Calculated properties

rev-vdW-DF2 predicts that a (010)-oriented monoclinic Ge5C3 surface in Cm (5.0-Å-thick slab) has an electron affinity χ of 4.23 eV.
GGA-PBEsol predicts that the W_{V} defect in tetragonal ZrVF6 in I4/mmm (1 in every 4 substituted) has an energy of substitution of 5.63 eV.
optB86b-vdW predicts that the neutral Li_{i} defect in hexagonal diamond silicon in P6_3/mmc (supercell size: 36 atoms, reference: pure elements) (remark: doubtful: it includes the strain energy of another functional's geometry) has a formation energy of 0.24 eV.
vdW-DF-C09 predicts that an ultrathin sheet of alpha-platinum dioxide in P-3m1 (1 monolayer) has a CBM effective mass of 1.35 m_e.
GGA-PBE predicts that cubic zirconium nitride has a density of states within about 0.4 eV of the Fermi energy of 0.336 states/eV per atom, a G_Hill of 151.0 GPa, an isotropic Young's modulus in the Voigt–Reuss–Hill (VRH) scheme of 377.3 GPa, an elastic modulus C11 of 542.9 GPa, an elastic modulus C12 of 104.7 GPa and an elastic modulus C44 of 117.2 GPa. When it is measured, the shear modulus is 159 GPa (NaCl type), the Young's modulus is 510 GPa (fcc), the C11 is 471 GPa (rock salt), the C12 is 88 GPa (rock salt) and the C44 is 138 GPa (295 K, neutron scattering).
HSE06@PBE gives an ultrathin sheet of trigonal HfSSe in P3m1 (thickness of 2 layers) a calculated band gap of 1.46 eV.
DFT-LDA gives cubic RbKTiCl6 in F-43m (remark: doubtful: the cell and its end members may not have kept one structure) an enthalpy of mixing ΔH_mix from the Fm-3m end members K2TiCl6 and Rb2TiCl6 of 1.115 meV/atom.
GGA-PBEsol predicts that a (11-20)-oriented trigonal PdTeSe surface in P3m1 (5.8-Å-thick slab) has an E_vac − EF of 4.97 eV.
DFT-LDA predicts that trigonal Cd2STe in P3m1 has a unit cell dimension a of 4.305 Å and a length of lattice vector c of 7.084 Å.
GGA-PBEsol predicts that a (110)-oriented bcc indium surface (5.4-Å-thick slab) has an E_vac − EF of 4.09 eV. Experiment gives In (I4/mmm) a work function of 4.1 eV (approximate).
r2SCAN meta-GGA predicts that the Al_{Hg} defect in orthorhombic ZnHgSSe in Pmm2 (1 in every 8 substituted) has a calculated maximum gap around the Fermi energy of 0.610 eV and a calculated gap between the highest occupied and lowest unoccupied levels of 0.000 eV.
PET-OMAD-S (machine-learned potential) gives rock-salt tin monophosphide an aggregate compressional wave velocity VP of 4.781 km/s, an isotropic aggregate VS of 2.701 km/s and a Debye characteristic temperature from elastic data of 324.6 K.
PET-MAD-S 1.6 (machine-learned potential) gives the As_{C} defect in hexagonal Ba2Ag2CS in P-6m2 (1 in every 4 substituted) an energy of substitution of -4.77 eV.
CHGNet 0.3.0 (machine-learned potential) gives the (11-20) surface of Zn2SSe in R3m (5.8 Å film) a γ_surf of 0.30 J m-2.
PET-MAD-S 1.6 (machine-learned potential) gives Na4MgTe2Br2 in I4/mmm a cell volume per atom of 27.1 A^3/atom.
MACE-MPA-0+D3(BJ) (machine-learned potential) predicts that the neutral O_{i} defect in triclinic Ga2O3 (gallium oxide) in P-1 (30-site supercell, μ_Ga at the Ga-rich limit) has a formation energy of 5.54 eV.